Computed values

At the GGA-PBEsol level, ScNa2O6Cl (R-3) shows a bulk modulus B0 of 138 GPa.
According to GGA-PBEsol, epsilon-TaN (P-62m) (remark: without LO-TO splitting) has a top zone-centre optical mode of 704 cm⁻¹.
At the LDA level, 1T-PdSe2 (under 20 GPa pressure) shows a DOS near EF (about ±0.2 eV) of 0.384 states/eV per atom and an average Fermi velocity of 6.658 10⁵ m/s.
At the r2SCAN+D3(BJ) level, AgNCO (P21/m) (+1% biaxial strain in the (001) plane) shows a longest N bond length in the first coordination shell of 1.198 Å and a (001) out-of-plane strain of -0.880 %.
According to PET-OMat-S (machine-learned potential), GaHg3Ba2 (Pmm2) (remark: doubtful: it relaxed to a cell whose proportions differ from the given one's by over 8%) has a GH of 8.26 GPa, an E_VRH of 22.04 GPa, an isotropic Poisson ratio (VRH) of 0.335, a speed of sound (longitudinal, polycrystalline) of 2.056 km/s, a shear sound speed (polycrystalline) of 1.024 km/s and an elastic-constant Debye temperature TD of 106.4 K.
According to GGA-PBEsol, hexagonal BaBr2 has a mean electronic dielectric constant ε∞ of 3.896, a polarization-averaged long-wavelength refractive index of 1.974 and an extraordinary minus ordinary refractive index of -0.029. As measured, BaBr2 (Pnma) has a refractive index of 1.75 (single value).
According to HSE06, BiCsSeTe (R3m) has an effective mass of electrons of 0.17 m_0.
According to r2SCAN+SOC, SnCu2Au2Sb (I4mm) ((001) in-plane biaxial strain of +2%, no out-of-plane cell relaxation) has a DOS near EF (about ±0.2 eV) of 0.290 states/eV per atom.
According to HSE06, Ir2CuZn5 (I4/mmm) (on the lattice of Ni2CuZn5) has a DOS near EF (about ±0.2 eV) of 0.318 states/eV per atom.
At the r²SCAN level, rocksalt NaBr (Fm-3m) shows an atomic volume of 26.1 Å^3/atom. In experiments on it, the volume is 26.65 Å³/atom (305 K, diffraction).
According to GGA-PBEsol, Ca2Na2PAs (P4mm) has a min. optical phonon freq. at Γ (imag. as negative) of -51.99 cm⁻¹, a mean electronic dielectric constant ε∞ of 6.656 and a polarization-averaged long-wavelength refractive index of 2.580.
At the GGA-PBEsol level, AlIrBe4 (F-43m) shows a directional harmonic mean hole mass ⟨1/mh*⟩⁻¹ of 0.285 m_0, a GH of 174.8 GPa, an E_VRH of 401.3 GPa, a second-order elastic constant C11 of 435.2 GPa and a second-order elastic constant C12 of 67.27 GPa.